First-principles data

SevenNet-0 (machine-learned potential) gives ordered BaAgP0.5Sb0.5 [P-6m2, #187] (constrained to the Ba2Ag2PAs lattice) an elastic constant C44 of 20.63 GPa. r2SCAN meta-GGA predicts that Hf3SnO8 [C222, #21] has a density of 7.834 g/cm³, a mean distance to the nearest neighbour of 2.049 Å, a lattice constant a of 5.617 Å, a lattice constant b of 10.51 Å, a lattice constant c of 5.615 Å and a mean distance from the Sn site to its 6 nearest neighbours of 2.069 Å. DFT (PBEsol) gives TiCo6Ge3Si3 [P6mm] a magnetic moment of 0.02 μB per atom. PET-OMat-S (machine-learned potential) gives marcasite FeS2 [Pnnm, #58] ((001) biaxial strain, ε∥ = +3%, ε⊥ = 0) an energy relative to the unstrained cell of 24.07 meV/atom and a mean in-plane stress, positive in tension of 8.582 GPa. r2SCAN meta-GGA predicts that AlB2-type ScB2 (external pressure of 12 GPa) has a volume of 9.5 Å³ per atom. Experimentally, ScB2 (P6/mmm) at ambient pressure has a volume of 10.08 Å³/atom (diffraction). r2SCAN meta-GGA gives Li2MnO2F [Cc] (-1% biaxial strain in the (001) plane) a magnetic moment of 0.67 μB per atom. PBE+D3(BJ) predicts that ordered CdS0.5Te0.5 [P3m1, #156] (P3m1-ordered, unlike-pair fraction 12%) has a volume of 29.2 Å³ per atom. PET-OMat-S (machine-learned potential) predicts that In3GaAl2N6 [P3m1, #156] has a lowest optical phonon at the zone centre (negative if imaginary) of 53.93 cm⁻¹.